r²SCAN+D3(BJ) predicts that chlorine at the sulfur position (site 1 of 2) in orthorhombic Sn₂S₃Te (Ima2) (1 in 12) (remark: doubtful: it includes the strain energy of another functional's geometry) has a substitution energy of -0.6 eV.

BLYP predicts that the (110) orthorhombic MnCoPdNi surface (Pmm2) (4.2 Å film) has a work function of 4.2 eV.

EAM (force field) gives the (001) surface of PdNi (Pmmn) (5.4 Å film) a surface energy of 1.8 J/m².

LDA gives rhombohedral Al₂PAs (R3m) a calculated smallest direct gap of 2.097 eV.

Stillinger-Weber (force field) gives tetragonal ZnCdSe₂ (P4̄m2) a volume of 25 Å³ per atom.

HSE06@PBE predicts that a 2D sheet of rhombohedral GaTe (R3m) (1 layer) has a calculated smallest direct gap of 2.621 eV. When GaTe (P63/mmc) is measured, the smallest direct gap is 1.45 eV (film, optical transmission).

PBEsol predicts that anti-rutile Ti₂N has a formation energy of -1.5 eV per atom. As measured, it has a formation enthalpy of -397.4 kJ/mol, or -1.373 eV/atom (handbook value quoted as experimental).

PBE gives a 2D sheet of InTe an electron affinity of 3.7 eV.

r2SCAN gives tetragonal SnSi (I4̄m2) (remark: doubtful: it includes the strain energy of another functional's geometry) an energy of mixing from Sn and Si in the I41/amd structure of 191.9 meV/atom.

PBEsol predicts that rhombohedral Bi₂RuFeO₆ (R3) (remark: not the ground state) has a lattice constant a of 5.614 Å and a lattice constant c of 13.30 Å.

PBEsol gives the (001) TiN surface (6.3 Å film) a work function of 3.0 eV. Measurements on TiN (Fm-3m) find a work function of 4.7 eV.

PBE+D3(BJ) predicts that γ-GaSe (R3m) has a lattice constant a of 3.779 Å, a lattice constant c of 23.80 Å, a density of 5.032 g/cm³, a mean distance to the nearest neighbour of 2.467 Å and a mean spacing of the layers of 7.934 Å. In experiments on it, a = 3.755, c = 23.91 Å (γ (3R)). In experiments on GaSe (hexagonal, layered), the density is 5.03 g/cm³.

PBE predicts that the (110) CsCl-type FeAl surface (8.1 Å film) has a density of states within about 0.2 eV of the Fermi level of 0.950 states/eV per atom, a spin polarisation near the Fermi level of -56.36 % and a largest spin moment on one atom of 2.100 μB.

PBE predicts that a neutral Ni vacancy in a sheet of NiGa2S4 (28-atom cell) has a work function of 4.9 eV.

HSE06 gives a neutral vacancy on the oxygen sublattice (site 1 of 2) in rhombohedral Lu₃GaO₆ (R3̄) (40-atom cell) a calculated widest gap near the Fermi level of 3.882 eV and a calculated gap between filled and empty levels of 3.882 eV.

PBEsol predicts that the (112̄0) rhombohedral KTiPBr surface (R3m) (7.5 Å film) (remark: doubtful: the cells may differ in a second way, such as a distortion that only some of them made, so their differences needn't come from the stated change) has a largest spin moment on one atom of 0.000 μB.

PBE predicts that tetragonal V₂CB (P4/mmm) has a calculated band gap of 0.0 eV.

LDA gives a neutral Hg vacancy (site 1 of 2) in Hg2Zn3S5 (Cm) (30-atom cell) a calculated widest gap near the Fermi level of 0.572 eV and a calculated gap between filled and empty levels of 0.000 eV.

r2SCAN gives a 2D sheet of monoclinic MoReS₄ (C2/m) (2 layers) a work function of 4.5 eV.

PBEsol gives tin at the aluminum position (next to 2 As and 2 P) in orthorhombic Al₄PAs₃ (Amm2) (1 in 32) (remark: doubtful) a substitution energy of 1.6 eV.

PBE+D3(BJ) predicts that the (100) tetragonal Ga₃AsSb₂ surface (I4̄m2) (8.4 Å film) has an ionization potential of 4.5 eV.

PBEsol predicts that the (100) orthorhombic In₂NAs surface (Pmn2₁) (7.8 Å film) (remark: doubtful: it includes the strain energy of another functional's geometry) has a surface energy of 0.5 J/m².

PET-OMat-S (machine-learned potential) predicts that the (101̄0) hexagonal CsMgCl₃ surface (P6₃/mmc) (18.7 Å film) has a surface energy of 0.1 J/m².

LDA predicts that zinc blende ZnS (F4̄3m) has a lattice constant a of 5.285 Å. Experiment gives ZnS (F-43m) a = 5.409 Å (sphalerite, 298 K).

MACE-MPA-0 (machine-learned potential) predicts that rhombohedral NaLiTaNbO₆ (R3) has a shear modulus (Hill average) of 56.49 GPa, a Young's modulus (Hill average) of 142.2 GPa, an elastic constant C11 of 182.2 GPa, an elastic constant C12 of 49.30 GPa, an elastic constant C13 of 56.75 GPa and an elastic constant C33 of 195.1 GPa.

MACE-MPA-0 (machine-learned potential) predicts that yttrium at the hafnium position in rhombohedral HfNb₃C₄ (R3̄m) (1 in 4) has a substitution energy of 1.7 eV.

MACE-MPA-0 (machine-learned potential) predicts that a neutral boron interstitial defect in rhombohedral TaNbCN (R3m) (28-atom cell, from the pure elements) has a formation energy of 2.4 eV.

PBEsol predicts that the (110) tetragonal MoGeSi surface (I4mm) (11.5 Å film) has a mean distance to the nearest neighbour of 2.566 Å, a distance between the film's outermost nuclei of 9.388 Å and a shortest distance between two atoms of 2.496 Å.

r2SCAN gives a neutral zinc-on-magnesium antisite defect (site 2 of 3) in orthorhombic Mg₃Zn₅O₈ (Imm2) (32-atom cell, from the pure elements) a formation energy of 2.5 eV.

MACE-MPA-0 (machine-learned potential) predicts that CoNiCu (P3m1) has a shear modulus (Hill average) of 80.06 GPa, a Young's modulus (Hill average) of 207.9 GPa, an elastic constant C11 of 303.9 GPa, an elastic constant C12 of 122.9 GPa, an elastic constant C13 of 90.79 GPa and an elastic constant C33 of 333.2 GPa.

PBEsol gives a neutral vacancy on the tin sublattice in rhombohedral MgSnSb₂ (R3m) (28-atom cell, from the pure elements) a formation energy of 1.2 eV.

MACE-MPA-0 (machine-learned potential) predicts that monoclinic Zn₄TeSSe₂ (Pm) has an elastic Debye temperature of 246.0 K.